Calculated properties

1. trigonal GaAl2As3 (P3m1, no. 156), +2.4% biaxial strain in the (0001) plane: DFT (r2SCAN) hole conductivity effective mass (directional harmonic mean) 0.211 m0, strain energy per atom 13.41 meV per atom, average in-plane normal stress (+ tensile, − compressive) 3.796 GPa
2. orthorhombic Hf2ZrPd4Ge2Si2 (Immm, no. 71): TM theoretical band gap 0.00 eV
3. rhombohedral In4BaAs2 (R-3m, no. 166): r2SCAN+rVV10 (remark: doubtful: it includes the strain energy of another functional's geometry) heat of formation -0.30 eV atom⁻¹
4. hexagonal LuF3 (P6_3/mmc, no. 194): WC hole conductivity effective mass (directional harmonic mean) 2.333 m0
5. cubic PtS (Fm-3m, no. 225): DFT-PBEsol atomic volume 15.4 Å3/atom; vs experimental value: PtS (P42/mmc): volume 18.36 Å³/atom (diffraction)
6. orthorhombic CaPd5AlGa (Cmcm, no. 63): r2SCAN-L (remark: doubtful: it includes the strain energy of another functional's geometry) heat of formation -0.70 eV atom⁻¹
7. TeAsI (C2): LAK hole conductivity effective mass (directional harmonic mean) 0.581 m0
8. monoclinic C4H2N10O7 (Pc, no. 7), at 6 GPa: DFT (LDA) hole conductivity effective mass (directional harmonic mean) 2.788 m0
9. tetragonal K3NiO2 (P4_2/mnm, no. 136), -3% biaxial strain in the (110) plane: DFT-PBEsol spin polarization P close to the Fermi level -98.06 %, largest single-site spin moment (m_max) 0.753 Bohr magnetons, strain energy per atom 9.567 meV per atom, average in-plane normal stress (+ tensile, − compressive) -2.502 GPa
10. cubic Pb3ZnS4 (P-43m, no. 215): DFT (r2SCAN) average electron effective mass 0.31 m0
11. Ru2Ni (C2/m): PBEsol+DMFT highest long-lived on-site d-electron moment in the paramagnetic (PM) phase 0.226 Bohr magnetons, instantaneous d-shell moment (maximum over sites) 1.593 Bohr magnetons, QP mass enhancement 1.360
12. Fe3NiSi4 (R3), at 5 GPa: SevenNet-l3i5 (machine-learned potential) atomic volume 10.9 Å3/atom